{"compound": "Sb2TeSe2", "space_group": "R3m", "method": "HSE06", "calculated lowest direct bandgap [eV]": 0.64, "calculated Eg^SOC [eV]": 0.33}
{"compound": "BaP3", "space_group": "P21/c", "method": "HSE06", "calculated lowest direct bandgap [eV]": 2.21}
{"compound": "popovite (Cu5O2(AsO4)2)", "method": "HSE06", "calculated lowest direct bandgap [eV]": 3.40, "D_calc [g/cc]": 5.16, "energy relative to the most stable decomposition products [meV atom⁻¹]": 3}
{"compound": "MgZn2Te3", "space_group": "Cc", "method": "HSE06", "calculated lowest direct bandgap [eV]": 2.59}
{"compound": "NaLi2Bi", "space_group": "Fm-3m", "method": "HSE06", "calculated lowest direct bandgap [eV]": 1.07, "calculated Eg^SOC [eV]": 0.20}
{"compound": "FeCrTeO6", "space_group": "P42nm", "method": "HSE06", "calculated lowest direct bandgap [eV]": 2.85, "calculated Eg^SOC [eV]": 2.85}
{"compound": "Cu2Ga2Te3Se", "space_group": "C2", "method": "HSE06", "calculated lowest direct bandgap [eV]": 1.27}
{"compound": "Ag2BeSnTe4", "space_group": "I-4", "method": "HSE06", "calculated lowest direct bandgap [eV]": 1.16}
{"compound": "Sr2FeAlO6", "space_group": "Fm-3m", "method": "r2SCANh", "calculated lowest direct bandgap [eV]": 1.14, "D_calc [g/cc]": 5.53, "energy relative to the most stable decomposition products [meV atom⁻¹]": 46}
{"compound": "Ca4Al2Si2O11", "space_group": "C2", "method": "HSE06", "calculated lowest direct bandgap [eV]": 6.57}
{"compound": "CaSiP2", "space_group": "I-42d", "method": "HSE06", "calculated lowest direct bandgap [eV]": 2.26}
{"compound": "Sr2P2S6", "space_group": "P21/c", "method": "HSE06", "calculated lowest direct bandgap [eV]": 4.26}
{"compound": "AgCrSe2", "space_group": "R3m", "experiment": "band gap = 0.5 eV (ordered layered phase, single crystal, optical conductivity from reflectivity); AgCrSe2 (R3m): smallest direct gap = 0.84 eV (film, 100 nm, optical absorption edge)", "method": "HSE06", "calculated lowest direct bandgap [eV]": 1.92, "calculated Eg^SOC [eV]": 1.10}
{"compound": "RaFeO3", "space_group": "P4/mbm", "method": "r2SCAN", "calculated lowest direct bandgap [eV]": 0.40}
{"compound": "SrCa4(PO4)3F", "space_group": "P63", "method": "HSE06", "calculated lowest direct bandgap [eV]": 7.51}
{"compound": "Sr3InP3", "space_group": "Pnma", "method": "HSE06", "calculated lowest direct bandgap [eV]": 1.47}